Cs(110) surface in Fm-3m, 8.1 Å film / PBE+D3(BJ) (remark: doubtful: it includes the strain energy of another functional's geometry) / surface energy γ 0.09 J/m^2
MgO in F-43m, V_O^0 defect, 32-atom cell, O-rich / r2SCAN / energy of formation 6.82 eV
NaYS2(11-20) surface in R-3m, 8.0 Å film / PBE / theoretical band gap 2.48 eV [lab value: NaYS2 (R-3m): band gap 4.01 eV (doped, band edge in photoluminescence excitation)]
Ga4N3Cl3 in Cm / MACE-MPA-0+D3(BJ) (machine-learned potential) / minimum optical phonon frequency ω_min at the Γ point (imaginary modes negative) 33.49 cm-1
GeS, sheet / HSE06 / conduction band minimum below the vacuum level 3.01 eV
InSb-I / revPBE+D3(BJ) / atomic volume 35.0 Å³ per atom [lab value: volume 34.12 Å³/atom (diffraction)]
Zr2AlC MAX phase in P6_3/mmc, Zr_Al^0 defect, 32-atom cell, from the pure elements / r2SCAN / energy of formation 1.00 eV
Al2PAs(11-20) surface in R3m, 5.9 Å film / revTPSS / theoretical band gap 0.34 eV
RhAl3(111) surface in Pm-3m, 13.3 Å film / WC / electron work function 4.36 eV
Pt3Ag2Au in P4/mmm / PBE (remark: doubtful: it includes the strain energy of another functional's geometry) / energy of mixing ΔE_mix (reference states: PtAu and PtAg, both in space group P4/mmm) -22.50 meV per atom
NiP2O6 in C2/c / LDA / largest atomic spin magnetic moment 1.642 μ_B
YScInN3 in I4mm, (110) surface, 7.0 Å film / PBEsol / conduction band minimum below the vacuum level 2.88 eV
GaAl2PAs2 in P3m1, (11-20) surface, 4.0 Å film / HSE06@PBE / theoretical band gap 2.61 eV
Cu3Al in P4/mmm / PBEsol / density of electronic states g(E) within roughly 0.4 eV on either side of the Fermi level 0.292 states/eV per atom
Al5GaN6(10-10) surface in P31m, 9.4 Å film / HSE06@PBE / theoretical band gap 4.11 eV
Cs3Mg3Br5Cl4 in P-1 / r2SCAN / me* 0.41 m_e
Co2C(100) surface in Pnnm, 10.8 Å film / WC / electron work function 4.40 eV
WGeSi(100) surface in I4mm, 6.5 Å film / PET-OMAD-S (machine-learned potential) / surface energy γ 2.47 J/m^2
Hf3Nb5C5N3 in Amm2 / r2SCAN / atomic volume 11.4 Å³ per atom
Ge5Si in P3m1, V_Si^0 defect, 24-atom cell, Ge-rich / vdW-DF (remark: doubtful: it includes the strain energy of another functional's geometry) / energy of formation 1.38 eV
MoSiAs in P4/nmm, Ge substituting for Si, 1 in 8 / MS2 (remark: doubtful: it includes the strain energy of another functional's geometry) / substitution energy E_sub 0.26 eV
GeSiN2O in Cm, V_Ge^0 defect, 30-atom cell / r²SCAN+rVV10 / theoretical largest eigenvalue gap in the neighborhood of the Fermi level 2.362 eV / theoretical energy separation between the highest filled and lowest empty states 0.767 eV
Hf3ZrS12, sheet / PBE / ionization potential 5.92 eV
Ga6Se5S, Cl substituting for Se (site 5 of 5) in a sheet, 1 in 15 / PBE+D3(BJ) (remark: doubtful) / electron work function 3.58 eV
Nb3W2Mo(11-20) surface in P3m1, 6.8 Å film / MACE-MPA-0 (machine-learned potential) / surface energy γ 2.62 J/m^2
Li4RhH4 in I4/m, N_H defect, 1 in 16 / AM05 / density of electronic states g(E) within roughly 0.4 eV on either side of the Fermi level 0.135 states/eV per atom
ZrTe2 in P-3m1, atomically thin sheet, 2 layers / LDA (VWN) / density of electronic states g(E) within roughly 0.2 eV on either side of the Fermi level 0.330 states/eV per atom
WMoSeTe3 in Pm / rev-vdW-DF2 / mean interlayer d-spacing 6.972 angstrom
rutile TiO2(001) surface in P4_2/mnm, 5.9 Å film / PBE / average nearest-neighbor distance ⟨dNN⟩ 1.801 angstrom / slab thickness between the outermost nuclei 4.736 angstrom / separation of the closest pair of atoms 1.781 angstrom
HfZrCl8 in P2 / vdW-DF-C09 (remark: doubtful: it includes the strain energy of another functional's geometry) / ΔEf -2.10 eV/atom
Sn2SbCl(11-20) surface in R-3m, 9.0 Å film / HSE06 (remark: doubtful: the step to a band edge, which was taken from another method's bands, may not hold here) / conduction band minimum below the vacuum level 3.87 eV
Rb2ZnNiCl6 in P-3, Ba_Rb defect, 1 in 6 / r2SCAN / unit-cell edge length a 6.964 angstrom / lattice parameter c 5.910 angstrom / average distance from the dopant site to its 12 nearest neighbors 3.465 angstrom / volume change per atom -1.972 %